First-principles data

Formula, Symmetry, System, Theory, Remark, Result, expt.
RaNiBr6, No. 166, -, r2SCAN, -, N(E) within ~0.2 eV of E_F 0.340 states/eV per atom, -
RbKLi2Se2, No. 99, biaxially strained by +3% in the (110) plane, HSE06+BSE, -, BSE refractive index at 589 nm 2.362, -
hexagonal gadolinium sesquioxide, -, shear strain of +2.25% between the [1-100] and [0001] directions, MACE-MPA-0 (machine-learned potential), without LO-TO splitting, maximum zone-center phonon frequency (no LO-TO splitting) 457 cm^-1, "unstrained Gd2O3 (Ia-3): highest zone-centre phonon 569 cm⁻¹ (powder, Raman)"
CsGaAsH, P3m1, -, TASK, doubtful, hole effective mass (harmonic mean over directions) 0.274 m0, -
tetradymite-type Sb2SeTe2, -, shear strain of +6.75% between the [1-100] and [0001] directions, r2SCAN+D3(BJ), without LO-TO splitting, maximum zone-center phonon frequency (no LO-TO splitting) 185 cm^-1, "unstrained Sb2SeTe2 (rhombohedral tetradymite-type, R-3m): highest zone-centre phonon 168 cm⁻¹ (300 K, polarised micro-Raman)"
CdI2-type silicon(IV) sulfide, -, -, r2SCAN+D3(BJ), -, cell volume per atom 18.0 Å3/atom, SiS2 (I-42d): volume 21.34 Å³/atom (diffraction)
SnPb5Si2, I-4, -, PBEsol, -, cell volume per atom 34.2 Å3/atom, -
Mg3Y3PdSi2, P-62m, -, optB88-vdW, -, N(E) within ~0.2 eV of E_F 0.416 states/eV per atom, -